Computed values

When the reaction O-H* + O-GaMe2* → (O)2GaMe* + CH4 (later ligand exchange; following O-H* + GaMe3 → O-GaMe2* + CH4; the grafted Ga is bonded to one O and one OH of the surface) on hydroxylated cubic bixbyite In<sub>2</sub>O<sub>3</sub>(111) with 3.4 bridging OH groups per nm² (surface cell area 1.78 nm²) is calculated with RPBE//r²SCAN+rVV10 (remark: not checked against measurements; may be largely strain), the reaction energy ΔE<sub>r</sub> to the isolated products is 0.47 eV, the ΔE<sub>rxn</sub> (adsorbed products, before desorption) is 0.56 eV and the energy required to desorb the gaseous product is -0.09 eV.
When a surface Ru atom (bonded to H and 9 Ru; level with the adsorbate-free surface's top heavy atom; one of 3 alike) beside the adsorbed product of the step aniline → NHPh* + H* (aniline dissociates at a bond to H) on clean Ru(0001) (adsorbate coverage of 0.99 per nm²) is calculated with r²SCAN+rVV10 (remark: the product may have lower forms), the length of the Ru–H bond is 1.89 Å, the shortest Ru–Ru bond length is 2.57 Å and the maximum bond distance r<sub>max</sub>(Ru–Ru) is 2.72 Å.
We ran DFT-PBEsol on anatase TiO<sub>2</sub> co-doped with 1 Lu on Ti and 1 F on O sites per 8 formula units (lowest arrangement found, stress-free, space group Cmm2) (remark: not checked against measurements) and found that its wavenumber of the lowest-lying optic mode at the Brillouin-zone centre (24-atom cell, no LO–TO splitting) is 50 cm^-1 and its highest Γ-point optical phonon frequency (24-atom cell, without LO-TO splitting) is 815 cm^-1.
We ran LC-ωPBE-D3(BJ)/SMD//B3LYP-D4 on HBr-induced splitting of In(OH)<sub>2</sub>(H<sub>2</sub>O)-OIn(OH)<sub>2</sub>(H<sub>2</sub>O) (In<sub>2</sub>O<sub>3</sub> model cluster) at its In–O bond under aqueous conditions (pathway with the new ligand coordinating to the metal first, 3 additional explicit waters, preformed etchant complex at 1 mol/L) (remark: this method missed its lab check; the change with temperature is unreliable; a structure keeps a stray imaginary mode; the metal has fewer neighbors than in many solids, so may react far more easily than its film; the metal may hold too few waters; ωB97M-V's barriers on metals are below measured ones; forms with a further bridge, which can be much lower, were left out) and found that its log10 of the Eyring rate constant per bond (s⁻¹) at 80 °C and 1 M preassociated etchant is 7.9.
We ran PBE0-D3(BJ)//ωB97X-D3(BJ) on the gas-phase dissociative ionization e⁻ + AlMe2 → AlMe⁺ + CH3 + 2 e⁻ (remark: not checked against measurements) and found that its minimum energy thermochemically required for the reaction at 0 K is 9.62 eV.
When the reaction Si-O + HBr → Si-Br + H-O of one molecule with one Si-O bond in organosilicate glass (SiCOH) with CH3/Si = 1 (Si<sub>22</sub>C<sub>22</sub>O<sub>33</sub>H<sub>66</sub> model) (single typical site: bond length 1.63 Å, Si under attack with 3 O and 1 C neighbors, departing O with 2 Si neighbors and a bond angle of 130°) is calculated with transition-state theory on r²SCAN+rVV10 (remark: not checked against measurements; the glass is a bond-switching model; rough, as the saddle's unstable mode wasn't resolved; no tunnelling or back reaction), the log10 of the attempt frequency in s⁻¹ at 900 °C, including the zero-point energy factor is 11.8.
We ran HSE06 on r²SCAN geometries on a Ga atom (neighbours O at 1.78, 1.84 and 1.91 Å; H at 1.67 Å; nearest metal Zn at 2.90 Å; 1.67 Å from the defect) at an O vacancy holding one H (charge -1; as H on metal; the missing O was bonded to 2 Ga and 2 Zn; nearest metals Zn at 1.9 Å, Ga at 2.1 Å, Ga at 2.1 Å, Zn at 2.2 Å and Zn at 3.2 Å) in amorphous ternary oxide containing gallium and zinc in a mole ratio of 1 to 1 (remark: such values missed their lab check; a learned potential made the glass; metals trap two of the electrons, and in HSE06 such forms are almost never as stable as charge +1; the sign means little, as η is near 1) and found that its ⁷¹Ga quadrupolar coupling constant C_Q is -22.7 MHz and its quadrupolar asymmetry is 0.99.
When rhodium replacing indium in cubic indium(III) phosphide (space group No. 216) is calculated with G0W0 from r²SCAN + r²SCAN+rVV10 relaxation energies (remark: less sure for a partly filled d or f shell; a charge may not be stable; not converged with the cell's size; not checked against measurements), the (2+/+) charge transition level above the VBM is 0.21 eV.
We ran RPBE//rev-vdW-DF2 on the transfer of one chlorine atom from adsorbed MoO<sub>2</sub>(NH<sub>3</sub>)Cl to the Mo/N-terminated β-Mo<sub>2</sub>N(001) surface to leave adsorbed MoO<sub>2</sub>(NH<sub>3</sub>) (remark: the barrier may be too low, as DFT didn't follow the whole path) and found that its transition-state energy relative to the adsorbed reactant is 0.44 eV.
When tungsten (space group No. 229) (shear plane (123), shear direction [-1-11], remaining stresses zero) is calculated with RPBE, the true shear stress at a shear strain of 19.2% is 16.5 GPa and the true shear stress at a shear strain of 21% is 15.7 GPa.
We ran HSE06 (partly with r²SCAN force constants) + T-matrix and Boltzmann transport on C on O's site in MgO (space group Fm-3m) (neutral, 2 unpaired electrons, 1e20 defects/cm³) (remark: the same calculation in r2SCAN missed its lab check; leaves out scattering by the defect's spin or reorientation; the change in the bonds probably reaches beyond the atoms calculated) and found that its average phonon-defect scattering rate at 2 THz due to force-constant changes only is 0.40 ns⁻¹, its average phonon-defect scattering rate at 3 THz due to force-constant changes only is 2.2 ns⁻¹, its average phonon-defect scattering rate at 4 THz due to force-constant changes only is 7.7 ns⁻¹, its average phonon-defect scattering rate at 6 THz due to force-constant changes only is 43 ns⁻¹, its average phonon-defect scattering rate at 8 THz due to force-constant changes only is 92 ns⁻¹ and its average phonon-defect scattering rate at 12 THz due to force-constant changes only is 120 ns⁻¹.
We ran hybrid DFT (HSE06) on oxygen vacancy containing a single hydrogen atom, low-density amorphous InGaZnO<sub>4</sub>, 5.24 g/cc (n-type limit (E<sub>F</sub> at the CBM), references ½O<sub>2</sub> and ½H<sub>2</sub>) (remark: a learned potential made the glass; not checked against measurements) and found that its standard deviation of the formation energy over sites, charge state +1 is 0.32 eV.
When the gas-phase reaction CH3NCHC(CH2)OH → CH3NCHCCH + H2O is calculated with CCSD(T)//PBE0-D3(BJ) (remark: not checked against measurements), the ΔH<sub>r</sub>(T = 298 K) is 146.1 kJ/mol.
We ran ωB97M-V//ωB97X-D3(BJ) on gaseous NiMe (name: methylnickel) and found that its nickel 3d content of the orbital vacated by vertical electron removal is 47 %, its nickel 4s content of the orbital vacated by vertical electron removal is 42 %, its carbon 2p content of the orbital vacated by vertical electron removal is 10 % and its RMS radius of the orbital vacated by vertical ionization is 1.4 Å.
When Na on Si's site in 4H-SiC (space group P63mc) (on the 2a site with 4 C neighbours at a mean 1.88 Å) is calculated with r²SCAN with HSE06 band edges (remark: a further charge may be stable), the maximum stable charge state, q<sub>max</sub> is 1 e and the lowest stable charge state is -3 e.
We ran RPBE//r²SCAN+rVV10 on the reaction GaCl2* + F* + SiCl4(g) → GaCl3* + SiFCl3(g) at the added Ga atom (originally bonded to 6 F) on GaF<sub>3</sub>(01-12) with a single GaF<sub>3</sub> unit added (surface unit cell of 2.01 nm²) (remark: not checked against measurements) and found that its ligand uptake energy (negative = exothermic) is -0.46 eV.
We ran RPBE//rev-vdW-DF2 on the reaction AlH3(N(CH3)3)* → AlH3* + N(CH3)3* on Al-terminated RuAl(100) precovered with 1.9 tmm per nm² (1.07 nm² cell, tmm: trimethylenemethane) (remark: no saddle was found on the path) and found that its forward barrier on the proposed reaction coordinate, measured from the adsorbed reactant is 0.63 eV, its apparent barrier along the proposed path, referenced to the gas-phase reactant is -0.43 eV and its highest energy along the proposed pathway minus the clean-surface value, both relative to the gas phase is 0.24 eV.
We ran r²SCAN+rVV10 on a pseudomorphic Mo film on Al(111) (remark: this method missed its lab check on wetting) and found that its layer 1 addition energy per atom, relative to the equilibrium bulk metal (negative: wets) is 1.04 eV, its ΔE per atom for adding monolayer 2 from unstrained bulk metal is 0.14 eV, its ΔE per atom for adding monolayer 3 from unstrained bulk metal is 0.38 eV, its change in surface energy on adding the first monolayer, relative to the bulk metal is 2.43 J m⁻², its cohesive energy per atom of the first monolayer on the substrate, including film–substrate bonding, vs. free atoms (positive = bound) is 4.94 eV and its subsurface burial energy of the first monolayer, per atom (negative if burial is favored) is -1.11 eV.
When a freestanding HfO<sub>2</sub> membrane with (110) faces and 8 cation layers, derived from the monoclinic P21/c polymorph (3 HF(ads) per side per cell, cell area 38 Å²) is calculated with r²SCAN+rVV10 (remark: not checked against measurements; sensitive to the arrangement of H; the k-mesh can miss a band edge), the EA (bulk band edge, mean of both faces) is 3.46 eV.
We ran RPBE//rev-vdW-DF2 on the reaction Ta(CH3NCH2)* → Ta* + CH3NCH2* on N-terminated ε-TaN(10-11) (remark: this method puts whole depositions too far uphill) and found that its ΔE of reaction with adsorbates at infinite separation is 0.73 eV.
When an O atom (bonded to 2 In and 2 Zn; to 3 In and 1 Zn without the defect; 2.51 Å from the defect) at interstitial H (charge -1; as H on metal; nearest metals Zn at 1.9 Å, In at 1.9 Å, In at 2.1 Å, In at 3.2 Å and In at 3.3 Å) in amorphous phase of In-Ga-Zn-O with 2:2:1 cation stoichiometry is calculated with DFT (r2SCAN) (remark: not checked against measurements; a learned potential made the glass; usually not the lowest form at this charge; without the cell's charged background, about 0.2 eV higher per unit of positive charge; with the core hole its sign may differ), the initial-state contribution to the O 1s binding energy shift from the average over O atoms in the defect-free film is -0.81 eV and the O 1s binding energy shift in the initial-state approximation, relative to the same atom without the defect is -0.12 eV.
When a 4-layer stack of H-MoTe2 in AbA CaC AbA BcB stacking (bottom-up stacking notation, uppercase anions) is calculated with rev-vdW-DF2 (remark: not checked against measurements), the vertical distance between the adjacent surface atomic planes of layers 1 and 2, counted from the bottom is 3.445 Å, the vertical distance between the adjacent surface atomic planes of layers 2 and 3, counted from the bottom is 3.445 Å and the vertical distance between the adjacent surface atomic planes of layers 3 and 4, counted from the bottom is 3.441 Å.
When the etch step (*Ge)(*GeH)2GeH + HF(g) + H2O(g) → (*Ge)(*GeH)GeHF + *GeH2 + H2O(g) (HF breaking the Ge-Ge chain bond, with H2O as the proton's relay) on hydrogen-terminated germanium (110) with one Ge-H bond per top-layer atom (1.36 nm² supercell) is calculated with transition-state theory on rev-vdW-DF2//r²SCAN+rVV10 (remark: r2SCAN+rVV10 missed its lab check on barriers; a lower path may exist), the log10(k/s⁻¹) for barrier crossing from the adsorbed state at 25 °C is -21.2, the log10(k/s⁻¹) for barrier crossing from the adsorbed state at 250 °C is -7.7 and the log10(k/s⁻¹) for barrier crossing from the adsorbed state at 600 °C is -0.6.
We ran ωB97M(2) with measured sublimation enthalpies and rev-vdW-DF2's formation energy of the solid on the reaction Ta(N(CH3)2)5(g) + 4 [Al(CH3)2Cl]2(g) + 2 H2(g) → Al3Ta(s) + Al(CH3)3(g) + 4 Al(CH3)Cl2(g) + 5 CH3NCH2(g) + 9 CH4(g) (remark: the same calculation in ωB97M-V missed its lab check) and found that its 298 K reaction enthalpy is 6.24 eV.
We ran r²SCAN + a Boltzmann size-effect model on AlZr<sub>2</sub> (space group No. 140) (monocrystalline with (100) top facet, current flow in the plane of that facet and normal to [001], zero surface specularity) (remark: not checked against measurements; its bulk resistivity comes from a calculation that missed its lab check) and found that its resistivity of a 5 nm wide square wire at 295 K is 78.7 micro-ohm cm, its resistivity of a 10 nm wide square wire at 295 K is 64.8 micro-ohm cm and its resistivity of a 20 nm wide square wire at 295 K is 58.2 micro-ohm cm.
When an unsupported 1.23-nm-thick nanosheet with (111) faces, made of cobalt disilicide (space group No. 225) (12 atomic layers thick, terminated on each side by Si 0.77 Å above the next Co plane before relaxation, ordered top-side F adsorption at 8.2×10¹⁴ atoms/cm², [10-1] transport at 300 K) is calculated with PBEsol on rescaled r²SCAN geometries (remark: not checked against measurements), the ballistic electrical conductance per unit transverse length is 11.0 G₀/nm, the ballistic conductance per unit area is 0.697 ×10¹⁵ S/m², the ballistic conductance per unit area relative to bulk is 0.867, the conductivity relative to bulk at the same constant relaxation time is 0.690 and the ballistic conductance ratio G/G<sub>clean</sub> (same crystallographic direction) is 0.815.
When gaseous Si(iBu)Cl2⁻ (singlet, anion of: dichloro(isobutyl)silicon) is calculated with ωB97X-D3(BJ), the Hirshfeld charge of the silicon atom is -0.05 e, the Hirshfeld charge on the isobutyl ligand is -0.30 e and the Hirshfeld charge on each Cl atom is -0.32 e.
When the gas-phase dissociative ionization e⁻ + SnMe2Cl2 → SnMeCl2⁺ + CH3 + 2 e⁻ is calculated with CCSD(T)//ωB97X-D3(BJ) (remark: not checked against measurements), the minimum energy thermochemically required for the reaction at 0 K is 10.73 eV.
When the gas-phase reaction WBr6 + NH3 → WBr5(NH2) + HBr is calculated with ωB97M-V//PBE0-D3(BJ) (remark: not checked against measurements), the 298 K reaction enthalpy is -9.1 kJ/mol, the free energy change ΔG for the reaction at 298 K, 1 bar is -14 kJ/mol, the free energy change ΔG for the reaction at 500 K, 1 bar is -18 kJ/mol and the free energy change ΔG for the reaction at 700 K, 1 bar is -23 kJ/mol.
We ran ωB97M-V/SMD//B3LYP-D4 on the InP model cluster In(OH)<sub>2</sub>(H<sub>2</sub>O)-PH<sub>2</sub> at the first transition state of its indium–phosphorus bond cleavage by HF in aqueous medium (no further explicit waters, etchant at 1 mol/L, a path on which the metal first binds the new group; at this point: 2 H transfers) and found that its Wiberg bond index (WBI) for the In-P bond to the departing group is 0.73, its IAO-derived charge of the indium center is 1.49 e and its charge of the departing P atom in the intrinsic atomic orbital basis is 0.04 e.
When Ni<sub>3</sub>Si<sub>2</sub> (space group No. 63) is calculated with r²SCAN+rVV10//rev-vdW-DF2, the formation energy from the elements is -0.51 eV atom⁻¹. In the lab, Ni3Si2 (Cmc21) shows a formation enthalpy of -228 kJ/mol, or -0.472 eV/atom (thermochemical value of Oelsen and Samson-Himmelstjerna).
We ran HSE06-D3(BJ)//r²SCAN+rVV10 on the reaction AlH2* + F* + H2(g) → AlH3* + HF(g) at a top Al atom (originally bonded to 5 F) on α-AlF<sub>3</sub>(11-20) (surface unit cell of 1.39 nm²) (remark: not checked against measurements; a state may be metastable) and found that its ligand uptake energy (negative = exothermic) is 2.06 eV.